First-principles data

Calculations on rock-salt YS in Fm-3m with GGA-PBE yield a density of states within about 0.4 eV of the Fermi level of 0.417 states/eV per atom. With GGA-PBEsol, we obtain for strontium in No. 225 a density of states within about 0.4 eV of the Fermi level of 1.409 states/eV per atom, a shear modulus (Hill average) of 6.55 GPa, a Young's modulus (Hill average) of 16.72 GPa, an elastic constant C11 of 15.74 GPa, an elastic constant C12 of 10.77 GPa and an elastic constant C44 of 12.25 GPa. When it is measured, the shear modulus is 6.03 GPa (α (A1), 298 K), the Young's modulus is 15.7 GPa (fcc, 300 K, annealed), the C11 is 17 GPa (from measured phonon spectra), the C12 is 9.9 GPa (single crystal, 298 K) and the C44 is 9.9 GPa (from measured phonon spectra). With GGA-PBEsol, we obtain for In2AsN in P-4m2 (remark: doubtful) a density of states within about 0.4 eV of the Fermi level of 0.163 states/eV per atom. With GGA-PBEsol, we obtain for delta-titanium(III) nitride a density of states within about 0.4 eV of the Fermi level of 0.398 states/eV per atom, a shear modulus (Hill average) of 187.8 GPa, a Young's modulus (Hill average) of 466.1 GPa, an elastic constant C11 of 606.6 GPa, an elastic constant C12 of 146.6 GPa and an elastic constant C44 of 163.9 GPa. Measurements on it find a shear modulus of 173 GPa (Brillouin scattering), a Young's modulus of 350 GPa, a C11 of 625 GPa (cubic), a C12 of 165 GPa (cubic) and a C44 of 163 GPa (cubic). Calculations on TiPtSi in Pnma (on the lattice of ZrPtSi) with GGA-PBEsol yield a density of states within about 0.4 eV of the Fermi level of 0.539 states/eV per atom. With LDA, we obtain for body-centered cubic columbium a density of states within about 0.4 eV of the Fermi level of 1.302 states/eV per atom. Calculations on TiScN2 in No. 129 ((2+2) SL) with r²SCAN yield a density of states within about 0.4 eV of the Fermi level of 0.265 states/eV per atom. Calculations on platinum in No. 225 with GGA-PBE (remark: doubtful) yield a density of states within about 0.4 eV of the Fermi level of 1.567 states/eV per atom. Calculations on Ni3Sn-type CdMg3 with SCAN (remark: doubtful: the k-mesh, or the interpolation on it, may be too coarse) yield a density of states within about 0.4 eV of the Fermi level of 0.297 states/eV per atom.